Q: What does MACE-MPA-0 (machine-learned potential) give for TaMo4 (R-3m) (remark: without LO-TO splitting)?
A: The maximum zone-center phonon frequency (no LO-TO splitting) is 234 cm-1.

As measured, CdS (F-43m) has a highest zone-centre phonon of 246 cm⁻¹ (film, 4.1 nm, 100 K, in situ resonant Raman).
Q: What does AM05 give for hexagonal cadmium sulfide (-1% axial strain in the [0001] direction) (remark: without LO-TO splitting)?
A: The maximum zone-center phonon frequency (no LO-TO splitting) is 294 cm-1.

Task: estimate the r²SCAN result for Bi1 I6 In1 Rb2 (R3) (remark: without LO-TO splitting).
Answer: maximum zone-center phonon frequency (no LO-TO splitting) 108 cm-1

Q: What does r²SCAN give for Fe5 Sn1 (Cmmm) (at the lattice parameters of Fe5Ge) (remark: without LO-TO splitting)?
A: The maximum zone-center phonon frequency (no LO-TO splitting) is 350 cm-1.

Task: estimate the PBEsol result for LaAuZn2Sn (Imm2) (remark: without LO-TO splitting).
Answer: maximum zone-center phonon frequency (no LO-TO splitting) 208 cm-1

Task: estimate the PBEsol result for Ag1 Ga1 Sn2 (P4/mmm) (remark: without LO-TO splitting).
Answer: maximum zone-center phonon frequency (no LO-TO splitting) 120 cm-1

Q: What does PBEsol give for magnesium boron nitride (Mg3BN3) (P63/mmc) (-1.5% isotropic strain within the (0001) plane) (remark: without LO-TO splitting)?
A: The maximum zone-center phonon frequency (no LO-TO splitting) is 1825 cm-1.

Task: estimate the MACE-MPA-0 (machine-learned potential) result for CaNiCN (P4/nmm) (remark: without LO-TO splitting).
Answer: maximum zone-center phonon frequency (no LO-TO splitting) 1327 cm-1

Task: estimate the PBEsol result for Al1 Mn3 V2 (Cmmm) (uniaxial strain ∥ [100]: +1.6%, transverse dimensions constant) (remark: doubtful; without LO-TO splitting).
Answer: maximum zone-center phonon frequency (no LO-TO splitting) 412 cm-1

Q: What does r²SCAN give for Al1 Cr3 (Pm-3n) (at the lattice parameters of Cr3Si) (remark: without LO-TO splitting)?
A: The maximum zone-center phonon frequency (no LO-TO splitting) is 463 cm-1.

Task: estimate the MACE-MPA-0 (machine-learned potential) result for Hg3 S2 Se1 (Immm) (remark: without LO-TO splitting).
Answer: maximum zone-center phonon frequency (no LO-TO splitting) 196 cm-1

Q: What does PBEsol give for TaGeP (P4/nmm) (remark: without LO-TO splitting)?
A: The maximum zone-center phonon frequency (no LO-TO splitting) is 358 cm-1.

Q: What does PBEsol give for C3 Si2 Zr1 (Imm2) (+1.5% axial strain in the [010] direction) (remark: without LO-TO splitting)?
A: The maximum zone-center phonon frequency (no LO-TO splitting) is 790 cm-1.

Q: What does r2SCAN+D3(BJ) give for tin ditelluride (SnTe2) (R-3m) (remark: without LO-TO splitting)?
A: The maximum zone-center phonon frequency (no LO-TO splitting) is 180 cm-1.

Q: What does HSE06 give for Cr1 Ni8 Re1 (P4/m) (remark: without LO-TO splitting)?
A: The maximum zone-center phonon frequency (no LO-TO splitting) is 296 cm-1.

Measurements on BaTiO3 (P4mm) find a highest zone-centre phonon of 519 cm⁻¹ (polycrystal, Raman).
Q: What does SOGGA give for barium titanate (BaTiO3) (R-3) (remark: without LO-TO splitting)?
A: The maximum zone-center phonon frequency (no LO-TO splitting) is 683 cm-1.

Task: estimate the r²SCAN result for As2 Ni1 Pd1 Zn2 (P-4m2) (+0.75% axial strain in the [100] direction) (remark: without LO-TO splitting).
Answer: maximum zone-center phonon frequency (no LO-TO splitting) 233 cm-1

In the lab, SiO2 (P42/mnm) shows a highest zone-centre phonon of 966.2 cm⁻¹ (Raman).
Q: What does PET-OMAD-S (machine-learned potential) give for SiO2 (Ama2) (remark: without LO-TO splitting)?
A: The maximum zone-center phonon frequency (no LO-TO splitting) is 1179 cm-1.

Q: What does r2SCAN+D3(BJ)-ATM give for cubic double perovskite strontium aluminum tantalate (remark: without LO-TO splitting)?
A: The maximum zone-center phonon frequency (no LO-TO splitting) is 876 cm-1.

Q: What does PET-MAD-S 1.6 (machine-learned potential) give for bismuth oxyselenide (Bi2O2Se) (I4/mmm) (under +4.5% shear between [001] and [110]) (remark: without LO-TO splitting)?
A: The maximum zone-center phonon frequency (no LO-TO splitting) is 429 cm-1.

Task: estimate the PBEsol result for LaSc3S4 (Pm-3m) (+1.5% biaxial strain in the (001) plane) (remark: without LO-TO splitting).
Answer: maximum zone-center phonon frequency (no LO-TO splitting) 391 cm-1

Q: What does PBEsol give for Al2 In1 N6 Y3 (C2/m) (remark: without LO-TO splitting)?
A: The maximum zone-center phonon frequency (no LO-TO splitting) is 673 cm-1.

Task: estimate the PBEsol result for Mg5 Te6 Zn1 (P-31m) (uniaxial strain ∥ [0001]: +2%, transverse dimensions constant) (remark: without LO-TO splitting).
Answer: maximum zone-center phonon frequency (no LO-TO splitting) 276 cm-1

Q: What does PBEsol give for Au1 O2 Rb5 Te1 (P4/mmm) (at the lattice parameters of Rb5AgO2Te) (remark: without LO-TO splitting)?
A: The maximum zone-center phonon frequency (no LO-TO splitting) is 577 cm-1.